NbZrCN (space group I4_1md, #109) by r2SCAN -> density of states N(E) averaged over approximately E_F ± 0.2 eV 0.305 states/eV per atom
B2 ZnAu (space group Pm-3m, #221) by PBEsol -> density of states N(E) averaged over approximately E_F ± 0.2 eV 0.237 states/eV per atom, average v_F 14.52 10⁵ m/s, Voigt–Reuss–Hill shear modulus 22.54 GPa, Hill-averaged Young's modulus 64.23 GPa, elastic stiffness constant C11 148.0 GPa, elastic stiffness constant C12 140.3 GPa [lab value: C11 = 141.8 GPa (single crystal, ultrasonic pulse echo), C12 = 126.3 GPa (single crystal, ultrasonic pulse echo)]
anti-NiAs-type niobium nitride, +2% biaxial strain in the (0001) plane, other dimensions held by PBE -> density of states N(E) averaged over approximately E_F ± 0.2 eV 0.220 states/eV per atom, average v_F 4.686 10⁵ m/s, energy relative to the unstrained structure 20.27 meV atom⁻¹, mean in-plane normal stress in the tension-positive convention 14.20 GPa
AgMo3 (space group Cmmm, #65) by PBE -> density of states N(E) averaged over approximately E_F ± 0.2 eV 0.694 states/eV per atom, average v_F 5.595 10⁵ m/s
HfNb2C (space group P6_3/mmc, #194) by PBE -> density of states N(E) averaged over approximately E_F ± 0.2 eV 0.997 states/eV per atom
TiHfGe2 (space group P4/mmm, #123) by r2SCAN -> density of states N(E) averaged over approximately E_F ± 0.2 eV 0.236 states/eV per atom, average v_F 4.060 10⁵ m/s, Voigt–Reuss–Hill shear modulus 47.15 GPa, Hill-averaged Young's modulus 124.8 GPa, elastic stiffness constant C11 179.8 GPa, elastic stiffness constant C12 129.5 GPa
MgCNi3 (space group Pm-3m), -1% biaxial strain in the (001) plane by PBE -> density of states N(E) averaged over approximately E_F ± 0.2 eV 0.872 states/eV per atom, energy relative to the unstrained structure 2.506 meV atom⁻¹, mean in-plane normal stress in the tension-positive convention -3.683 GPa
rock-salt scandium monosulfide, +1.5% uniaxial strain along [110] by r2SCAN -> density of states N(E) averaged over approximately E_F ± 0.2 eV 0.517 states/eV per atom, average v_F 7.382 10⁵ m/s, energy relative to the unstrained structure 1.604 meV atom⁻¹, uniaxial tensile stress (negative in compression) 1.893 GPa
RhPtAgAl3 (space group P4mm), on the lattice of RhPtNiAl3 by PW91 -> density of states N(E) averaged over approximately E_F ± 0.2 eV 0.350 states/eV per atom
palladium, at 10 GPa by LDA -> density of states N(E) averaged over approximately E_F ± 0.2 eV 1.998 states/eV per atom, average v_F 3.152 10⁵ m/s
CsCl-type RhIn by PBE -> density of states N(E) averaged over approximately E_F ± 0.2 eV 0.597 states/eV per atom, average v_F 3.887 10⁵ m/s
NaCl-type scandium bismuthide by PBE -> density of states N(E) averaged over approximately E_F ± 0.2 eV 0.197 states/eV per atom, average v_F 6.074 10⁵ m/s, Voigt–Reuss–Hill shear modulus 31.18 GPa, Hill-averaged Young's modulus 79.55 GPa, elastic stiffness constant C11 133.3 GPa, elastic stiffness constant C12 21.95 GPa
CuIr (space group P-6m2, #187) by PBEsol -> density of states N(E) averaged over approximately E_F ± 0.2 eV 1.196 states/eV per atom, average v_F 2.999 10⁵ m/s, Voigt–Reuss–Hill shear modulus 96.29 GPa, Hill-averaged Young's modulus 257.9 GPa, elastic stiffness constant C11 468.8 GPa, elastic stiffness constant C12 226.5 GPa
CuY (space group Pm-3m) by PBE -> density of states N(E) averaged over approximately E_F ± 0.2 eV 0.601 states/eV per atom, average v_F 5.690 10⁵ m/s, Voigt–Reuss–Hill shear modulus 35.17 GPa, Hill-averaged Young's modulus 90.36 GPa, elastic stiffness constant C11 114.1 GPa, elastic stiffness constant C12 47.79 GPa [lab value: C11 = 116 GPa, C12 = 48.4 GPa (300 K, experiment quoted from Morris et al. 2004)]
TaSiC2 (space group P-4m2) by PBEsol -> density of states N(E) averaged over approximately E_F ± 0.2 eV 0.506 states/eV per atom, average v_F 4.176 10⁵ m/s, Voigt–Reuss–Hill shear modulus 58.08 GPa, Hill-averaged Young's modulus 159.2 GPa, elastic stiffness constant C11 362.3 GPa, elastic stiffness constant C12 95.34 GPa
β-cobalt aluminide by PBEsol -> density of states N(E) averaged over approximately E_F ± 0.2 eV 0.488 states/eV per atom, average v_F 3.032 10⁵ m/s, Voigt–Reuss–Hill shear modulus 120.0 GPa, Hill-averaged Young's modulus 298.9 GPa, elastic stiffness constant C11 305.1 GPa, elastic stiffness constant C12 141.4 GPa [lab value: Young's modulus = 300 GPa]